Computed values

Cs3ScV2O8 (space group P-3m1) / r2SCAN meta-GGA / ΔEf: -2.8 eV atom⁻¹
Nb3Ru (space group #223) / r2SCAN meta-GGA / ΔEf: -0.2 eV atom⁻¹
SrCaPd2 (space group #225) / r2SCAN meta-GGA / ΔEf: -0.6 eV atom⁻¹
LuYO2Br2 (space group #51) / r2SCAN meta-GGA / ΔEf: -3.2 eV atom⁻¹
ZrAlSn (space group #129) / r2SCAN meta-GGA / ΔEf: -0.3 eV atom⁻¹
Cs2TiCl6 (space group Fm-3m) / r²SCAN+rVV10 / ΔEf: -2.2 eV atom⁻¹; vs experiment: formation enthalpy = -1797 kJ/mol
BaZnOS (space group P63mc) / r2SCAN meta-GGA / ΔEf: -2.0 eV atom⁻¹
ThCu2Ge2 (space group #139) / r²SCAN+rVV10 / ΔEf: -0.5 eV atom⁻¹
antifluorite Be2C / r²SCAN+rVV10 / ΔEf: -0.3 eV atom⁻¹; vs experiment: formation enthalpy = -117 kJ/mol, or -0.404 eV per atom (at 298 K, by solution calorimetry)
K4CaI6 (space group #167) / r²SCAN+rVV10 / ΔEf: -1.7 eV atom⁻¹
HgSnCl6 (space group #149) / r²SCAN+rVV10 / ΔEf: -1.0 eV atom⁻¹
ScPd2Si2 (space group #139) / r2SCAN meta-GGA / ΔEf: -0.8 eV atom⁻¹
orthorhombic SiS2 (space group Ibam) / r2SCAN meta-GGA / ΔEf: -0.8 eV atom⁻¹; vs experiment: formation enthalpy = -250 kJ/mol (298 K, thermochemical tables)
NdZnGa (space group P63mc) / DFT (PBEsol) / ΔEf: -0.6 eV atom⁻¹
BaSrAl4 (space group Imm2) / r2SCAN meta-GGA / ΔEf: -0.3 eV atom⁻¹
CuScSe2 (space group #186) / r2SCAN meta-GGA / ΔEf: -1.3 eV atom⁻¹
LaOBr (space group #129) / r2SCAN meta-GGA / ΔEf: -3.3 eV atom⁻¹
Cs2(IO3)I (space group #160) / r²SCAN+rVV10 / ΔEf: -1.2 eV atom⁻¹
Ca5Sb3F (space group #193) / r2SCAN meta-GGA / ΔEf: -1.7 eV atom⁻¹
K2NiF4-type Ba2ZrO4 / r2SCAN meta-GGA / ΔEf: -3.4 eV atom⁻¹
Ac2IF5 (space group #164) / r2SCAN meta-GGA / ΔEf: -4.1 eV atom⁻¹
monoclinic Li2CO3 / rev-vdW-DF2 / ΔEf: -2.0 eV atom⁻¹; vs experiment: formation enthalpy = -1215.9 kJ/mol (298 K)
Pb3Mg4TiO12 (space group #1) / r²SCAN+rVV10 / ΔEf: -2.2 eV atom⁻¹
NaAl(CO3)2 (space group #148) / r2SCAN meta-GGA / ΔEf: -2.1 eV atom⁻¹